cubic ZnV3 (No. 223), on the lattice of V3Au
functional: HSE06
calculated electronic band gap: 0.00 eV

monoclinic ordered In0.25Ga0.25Al0.5Sb0.75As0.25 (No. 8)
functional: PBEsol
calculated electronic band gap: 0.48 eV

face-centered cubic Au, +3% biaxial strain in the (111) plane, other dimensions held
functional: HSE06
calculated electronic band gap: 0.00 eV
expt.: unstrained Au (Fm-3m): band gap = 0 eV (a metal, no gap)

zinc blende BeSe
functional: LDA (VWN)
calculated electronic band gap: 2.47 eV
expt.: band gap = 4.3 eV (adamantine, 300 K)

monoclinic Lu2S2O6ClF (No. 6)
functional: PBEsol
calculated electronic band gap: 4.96 eV

zinc blende Si0.5Ge0.5, at 1.5 GPa
functional: r2SCANh
calculated electronic band gap: 1.18 eV
expt.: Si0.5Ge0.5 (alloy, amorphous): optical gap = 1.43 eV (film, hydrogenated a-Si,Ge:H, about 50 at.% Ge, magnetron sputtered, Tauc plot)

tetragonal Cu2BaTe2 (No. 139)
functional: r2SCANh
calculated electronic band gap: 0.90 eV

SrMgS2O8 (R-3)
functional: r²SCAN
calculated electronic band gap: 7.07 eV

rhombohedral HfAs (No. 160)
functional: OFR2
calculated electronic band gap: 0.00 eV

Ca2BiBr (R-3m), -1% uniaxial strain along [0001]
functional: r2SCAN+SOC
calculated electronic band gap: 0.59 eV

hexagonal AgRbTe (No. 194)
functional: evGW@r2SCAN
calculated electronic band gap: 1.52 eV

MgCd3Se4 (R3m)
functional: DD-RSH-CAM
calculated electronic band gap: 2.31 eV

rhombohedral Sb2S2Se (No. 166), at 1.5 GPa
functional: r2SCAN+rVV10
calculated electronic band gap: 0.47 eV
expt.: Sb2S2Se (alloy, Pnma): band gap = 1.42 eV (film, optical transmission)

orthorhombic Cd3Sr2O5 (No. 71)
functional: LDA
calculated electronic band gap: 0.00 eV

AuSi (Immm), on the lattice of CuSi
functional: HSEsol
calculated electronic band gap: 0.00 eV

cubic MoO2 (No. 225)
functional: PBEsol
calculated electronic band gap: 0.21 eV

tetragonal Al5CuW2 (No. 123)
functional: PBEsol
calculated electronic band gap: 0.00 eV

monoclinic ordered Hf2In0.5Ga0.5 (No. 12)
functional: r²SCAN
remark: doubtful: it relaxed to a cell whose proportions differ from the given one's by over 8%
calculated electronic band gap: 0.00 eV

trigonal Al2In2N3P (No. 156)
functional: WC
calculated electronic band gap: 0.00 eV

rhombohedral Ga2CuLa (No. 166)
functional: HSE06
calculated electronic band gap: 0.00 eV

tetragonal CdSiN2 (No. 122)
functional: HISS+SOC
calculated electronic band gap: 3.76 eV

2H-MoTe2 (P63/mmc)
functional: TASK
calculated electronic band gap: 1.08 eV
expt.: band gap = 0.85 eV (ionic gate spectroscopy)

tetragonal InSr2O3F (No. 129), on the lattice of Ba2InO3F
functional: r²SCAN
calculated electronic band gap: 2.26 eV

Zn5STe4 (Imm2)
functional: HSE06
calculated electronic band gap: 1.92 eV